Simulation summary

| Formula | Space group | System | Functional | Result | experiment |
|---|---|---|---|---|---|
| Ga3AlPAs3(11-20) surface | P3m1, #156 | 9.9 Å thick film | r²SCAN+D4 | electron affinity 3.82 eV | - |
| ZrTiCoPd(110) surface | P4mm, #99 | 8.3 Å thick film | HISS | DOS within ~0.2 eV of EF 0.554 states/eV per atom | - |
| Zn3STe2 | Imm2 | - | Stillinger-Weber (force field) | shear modulus (VRH average) 31.93 GPa; VRH Young's modulus 84.99 GPa; Voigt-Reuss-Hill Poisson ratio ν_VRH 0.331; vL (polycrystal) 4.900 km/s; polycrystalline shear wave velocity 2.464 km/s; Debye temperature from elastic constants 279.7 K | - |
| RuGeSi | P4/nmm | (100) surface, 10.2 Å film | MS2 | calculated bandgap energy 0.00 eV | - |
| L12 NbRh3 | - | platinum at the rhodium position, 3.7% Pt doping | optPBE-vdW | DOS within ~0.4 eV of EF 0.621 states/eV per atom | - |
| SiTe | R-3m, #166 | 2D sheet, 2L | rVV10 | cleavage energy Ecl 0.40 J/m2 | - |
| NbPd2 | I4/mmm | (110) surface, 9.4 Å film | PBEsol | calculated bandgap energy 0.00 eV | - |
| YPdGe2(001) surface | Cmcm, #63 | 6.4 Å thick film | r2SCAN | DOS within ~0.2 eV of EF 0.654 states/eV per atom | - |
| zircon LuVO4 | - | aluminum at the vanadium position, 1-in-6 replacement | HSE06 | calculated largest spacing between adjacent energy levels near the Fermi level 2.846 eV; calculated E_gap (HOMO-LUMO) 0.000 eV; total magnetization of the cell 2 μ_B; max. atomic spin moment ms 0.397 μ_B | undoped LuVO4 (I41/amd): band gap 3.87 eV (luminescence excitation spectra) |
| RaSr2S3 | P-3m1 | (10-10) surface, 11.3 Å film | PET-MAD-S 1.6 (machine-learned potential) | γ_surf 1.10 J/m2 | - |
| Ba3Zn2Sn2Pb2 | Cm, #8 | - | PBEsol | cell volume per atom 32.4 A^3/atom | - |
| Au2Cu13 | P-1, #2 | - | AM05 | DOS within ~0.4 eV of EF 0.279 states/eV per atom | - |